compound & space group & case & lab value & functional & remark & result \\
\hline
Ta$_2$HfC & P6$_3$/mmc & at 15 gigapascals & - & r2SCAN meta-GGA & - & lattice constant a 3.045 Å; c-axis length 14.84 Å; ρ$_{calc}$ 15.40 g cm⁻³; nearest-neighbor distance averaged over all atoms 2.376 Å; mean bond length between the Hf site and its 12 nearest neighbours 3.030 Å \\
Cu2InMnSe4 & I-42m, #121 & - & - & DFT-LDA & - & magnetic moment per atom 0.50 Bohr magnetons per atom \\
CuSnSiP$_3$ & Cm & - & - & PET-OMat-S (machine-learned potential) & - & Hill shear modulus 36.54 GPa; polycrystalline Young's modulus (Hill) 94.21 GPa; isotropic Poisson ratio (VRH) 0.289; longitudinal sound speed in the polycrystalline material 5.480 km/s; shear sound speed (polycrystalline) 2.985 km/s; Debye temperature from elastic constants 362.4 K \\
Y4RuNi3 & I4/mmm & I4/mmm order with 42% unlike pairs & - & HSE06 hybrid DFT & doubtful: it includes the strain energy of another functional's geometry & ΔH$_f$ -0.40 eV/atom \\
GaBr$_2$I & C2/m & - & - & DD-RSH-CAM & - & calculated bandgap 3.60 eV \\
TaP & I4$_1$md & - & bulk modulus 225 GPa (synchrotron XRD in a diamond anvil cell) & PET-OMat-S (machine-learned potential) & - & bulk elastic modulus 207 GPa \\
PdAs$_2$F$_{12}$ & P$\bar{1}$ & - & - & vdW-DF-cx & doubtful: it includes the strain energy of another functional's geometry & ΔH$_f$ -1.96 eV/atom \\
NbSbO$_5$ & P4/nmm & - & - & DFT-LDA & - & calculated bandgap 2.23 eV \\
VNi & Pm-3m & - & - & r2SCAN meta-GGA & - & ΔH$_f$ -0.05 eV/atom \\
VTaSiC$_3$ & P3m1 & uniaxially strained by +1% along [1$\bar{1}$00] & - & CHGNet 0.3.0 (machine-learned potential) & - & elastic strain energy 0.395 meV atom⁻¹; uniaxial stress (tension positive) 1.149 GPa \\
Sn4SSe2Te & I-4m2 & - & - & PET-MAD-S 1.6 (machine-learned potential) & - & atomic volume 28.2 Å³/atom \\
Ga2PtNiN & P4/mmm & at 10 GPa & - & r2SCAN meta-GGA & - & atomic volume 12.0 Å³/atom \\
Sc$_2$FeGa$_4$Sn$_2$ & I4/mmm & -0.75% isotropic strain within the (001) plane & - & OFR2 & doubtful & density of states within about 0.2 eV of the Fermi energy 0.256 states/eV per atom \\
Ca$_2$ZnS$_3$ & P$\bar{3}$m1 & - & - & WC & without LO-TO splitting & maximum zone-center phonon frequency (no LO-TO splitting) 333 1/cm \\
Nb$_9$AsO$_{25}$ & P4/n & - & - & HSE06 hybrid DFT & - & calculated bandgap 3.78 eV \\
BaScAuTe3 & Cmcm & - & - & HSE06 hybrid DFT & - & calculated minimum vertical band gap 1.143 eV \\
Fe$_5$Pt$_4$Ni$_4$ & I4/m & at 4 gigapascals & - & MACE-MPA-0 (machine-learned potential) & - & atomic volume 12.8 Å³/atom \\
HfAu$_4$ & I4/mmm & - & - & HSE06 hybrid DFT & - & ΔH$_f$ -0.34 eV/atom \\
C$_{30}$H$_{15}$IN$_9$ & P1 & at 1 gigapascals & - & DFT-LDA & - & magnetic moment per atom 0.00 Bohr magnetons per atom \\
ZnAl2SnN4 & Pm & - & - & GGA-PBEsol & - & atomic volume 11.9 Å³/atom \\
Co$_3$Cu$_2$ & R$\bar{3}$m & - & - & TM & - & magnetic moment per atom 1.00 Bohr magnetons per atom \\
PtSSe & R$\bar{3}$m & R$\bar{3}$m ordered phase, 38% dissimilar pairs & - & HSE06+D3(BJ) & - & calculated bandgap 0.55 eV \\
AuCu3 & P4/nmm & - & - & GGA-PBEsol & doubtful: two programs disagree under PBEsol & 589 nm refractive index 1.305; 193 nm refractive index 1.311 \\
Ba$_4$Al & I4/m & - & - & PET-OMAD-S (machine-learned potential) & - & lowest zone-center optical phonon frequency (negative if imaginary) 48.39 1/cm \\